First-principles data

Formula; Space group; System; Method; Remark; Result; experimental value
TaLaMg2O6; C2/m, #12; -; GGA-PBE; -; energy of formation -2.82 eV/atom; -
In3P2As; Imm2, #44; -; GGA-PBEsol; -; lowest optical phonon at the zone centre (negative if imaginary) 55.30 cm⁻¹; -
8H-silicon carbide; -; uniaxial strain ∥ [0001]: -3%; r²SCAN; -; "lattice constant a 3.088 Å; lattice constant c 19.53 Å; density 3.303 g/cm³; mean distance to the nearest neighbour 1.851 Å; shortest distance from C to its first shell of neighbours 1.849 Å; longest distance from C to its first shell of neighbours 1.880 Å"; "unstrained SiC (8H1 (ccch stacking), P63mc): a = 3.079, c = 20.147 Å; unstrained SiC (alpha, P63mc): density = 3.15 g/cm³ (single crystal, whisker, from specific gravity)"
cobalt trifluoride; Pm-3m, #221; -; MACE-MPA-0 (machine-learned potential); -; energy relative to the R-3c structure 15.12 meV/atom; -
Nb3MoS8; Pmm2; +2% uniaxial strain along [001]; vdW-DF-C09; -; computed band gap 0.00 eV; -
Al2Na2SSe3; P3m1, #156; -; PBE+D3(BJ); -; volume 24.3 Å³/atom; -
Sn4Cd2S3Se3; P2/m, #10; (100) biaxial strain, ε∥ = +3%, ε⊥ = 0; GGA-PBEsol; -; mean in-plane stress, positive in tension 3.553 GPa; -
half-Heusler BiNiMg; -; -; r²SCAN; without LO-TO splitting; top optical phonon 227 cm-1; -
ordered GaP0.75As0.25; Pm, #6; -; HSE06@PBE; -; computed band gap 1.91 eV; GaP0.75As0.25 (alloy, F-43m): band gap = 2.12 eV (300 K, indirect, single-crystal epitaxial film, optical measurement)
AlInO3; P6_3/mmc, #194; uniaxial strain ∥ [0001]: +1%; PET-OMat-S (machine-learned potential); -; lowest optical phonon at the zone centre (negative if imaginary) 90.04 cm⁻¹; -
ZrTaSi2; Immm; -; GGA-PBEsol; -; "density 8.287 g/cm³; mean distance to the nearest neighbour 2.629 Å; lattice constant a 3.706 Å; lattice constant b 4.722 Å; lattice constant c 7.520 Å; mean distance from the Zr site to its 12 nearest neighbours 2.887 Å"; -
germanium diselenide; P-3m1, #164; -; PBE+D3(BJ); -; volume 22.2 Å³/atom; -
SnInAg6; P4/mmm, #123; -; LDA; -; density of states within about 0.2 eV of the Fermi level 0.286 states/eV per atom; -
tetragonal perovskite barium titanate; -; P = 8 GPa; HSE; -; computed band gap 3.26 eV; BaTiO3 (P4mm): band gap = 3.3 eV (n-type)
VMoS3Te; P3m1, #156; -; HSEsol; -; computed band gap 0.00 eV; -
double perovskite InAgCs2F6; -; uniaxial strain ∥ [001]: +1.5%; GLLB-SC; doubtful; hole mass (harmonic mean over directions) 1.788 m_e; -
TaTiV2O8; Cm; -1% biaxial strain in the (001) plane; r2SCAN+D3(BJ); -; largest spin moment on one atom 1.129 μB; -
AlIn2P2As; Imm2, #44; keeping the In2GaP2As lattice; GGA-PBE; -; computed band gap 0.81 eV; -
Al2GaInP4; P-4m2, #115; -; GGA-PBE; -; elastic Debye temperature 418.9 K; -
Cu2ZnSnS4; I-4; -; SevenNet-0 (machine-learned potential); -; volume 20.4 Å³/atom; volume = 20.02 Å³/atom (293 K, diffraction)
NbNO; I4_1md, #109; P = 16 GPa; GGA-PBE; -; change in volume -8.150 %; -
V2BaNaF11; I4/m, #87; -; r²SCAN; -; largest spin moment on one atom 1.020 μB; -
InGe2TaO6; Fm-3m, #225; -; LDA; -; energy of formation -1.75 eV/atom; -
ordered W0.25Mo0.75S2; Pmm2, #25; -; PET-OMat-S+D3(BJ) (machine-learned potential); without LO-TO splitting; top optical phonon 460 cm-1; -
CsCl-type iron monoaluminide; -; (001) biaxial strain, ε = +0.8%; GGA-PBE; -; volume 12.0 Å³/atom; unstrained FeAl (Pm-3m): volume = 12.32 Å³/atom (diffraction)
ordered NiGe0.5Si0.5; P2_1, #4; (001) biaxial strain, ε = -0.5%; r²SCAN; -; volume 11.9 Å³/atom; -
HgMgSeTe; Pmm2; -; LDA; -; volume 29.5 Å³/atom; -
ordered Ge0.5Si0.5O2; P2_1, #4; uniaxial strain ∥ [100]: +1%; GLLB-SC; -; computed band gap 7.96 eV; -
PbGeCS; P3m1; -1% biaxial strain in the (0001) plane; PBE+D3(BJ); -; "energy relative to the unstrained cell 3.208 meV/atom; mean in-plane stress, positive in tension -2.491 GPa"; -
B2 RuSc; Pm-3m; -; LDA; -; volume 15.5 Å³/atom; volume = 16.43 Å³/atom (diffraction)
Ti3Mo5CN7; Cm; +3.6% biaxial strain in the (010) plane, other dimensions held; PET-OMAD-S (machine-learned potential); -; "energy relative to the unstrained cell 57.53 meV/atom; mean in-plane stress, positive in tension 24.22 GPa"; -
ZB gallium arsenide; -; -; PET-OMat-S+D3(BJ) (machine-learned potential); -; "shear modulus (Hill average) 39.25 GPa; Young's modulus (Hill average) 98.36 GPa; elastic constant C11 102.4 GPa; elastic constant C12 48.42 GPa; elastic constant C44 50.47 GPa; Poisson's ratio (Hill average) 0.253"; shear modulus = 48.8 GPa (zincblende, isotropic polycrystal average), Young's modulus = 117 GPa, C11 = 118 GPa (cubic, single crystal, 298 K), C12 = 53.8 GPa (cubic, single crystal), C44 = 59.6 GPa (cubic, 298 K), Poisson's ratio = 0.24